Calculated properties

We ran r2SCAN on cubic Be₃Ni₄Li in Im3̄m and found that its mean atomic volume is 8.9 Å³ per atom.
When cubic Ir₃TaH in Pm3̄m is calculated with SCAN, the mean atomic volume is 12.1 Å³ per atom.
When triclinic nitryl fluoride in P1̄ is calculated with r2SCAN+rVV10, the mean atomic volume is 12.8 Å³ per atom.
When 1T-silicon ditelluride in P3̄m1 is calculated with r2SCAN+D4, the mean atomic volume is 28.1 Å³ per atom.
When trigonal Sn₂GeTe₃ in P3m1 is calculated with r2SCAN, the mean atomic volume is 31.2 Å³ per atom.
When Ba2Zn in I4/mmm is calculated with rev-vdW-DF2, the mean atomic volume is 41.4 Å³ per atom.
When cubic W₇V in Im3̄m is calculated with r2SCAN+rVV10, the mean atomic volume is 15.5 Å³ per atom.
We ran r2SCAN on Tb6BeI12 in R-3 and found that its mean atomic volume is 39.3 Å³ per atom.
When Ca2GeO4 in Pnma is calculated with HSE06, the mean atomic volume is 14.5 Å³ per atom. Measurements on it find a volume of 14.46 Å³/atom (295 K, diffraction).
We ran r2SCAN on tetragonal Nb₃Mg₄Y in P4/mmm and found that its mean atomic volume is 21.9 Å³ per atom.
When CaBeF4 in I41/a is calculated with r2SCAN, the mean atomic volume is 10.8 Å³ per atom.
When monoclinic SnTi₃Sr₂O₉ in Pm is calculated with r2SCAN, the mean atomic volume is 12.4 Å³ per atom.
When monoclinic SrBa₂TeO₆ in C2/m is calculated with HSE06, the mean atomic volume is 15.8 Å³ per atom.
When cubic TaTi₇C₈ in Fm3̄m is calculated with r2SCAN, the mean atomic volume is 10.3 Å³ per atom.
We ran r2SCAN on orthorhombic W₃O₈ in Cmmm and found that its mean atomic volume is 13.4 Å³ per atom.
We ran r2SCAN+rVV10 on Cd2Se3S in Cm and found that its mean atomic volume is 24.5 Å³ per atom.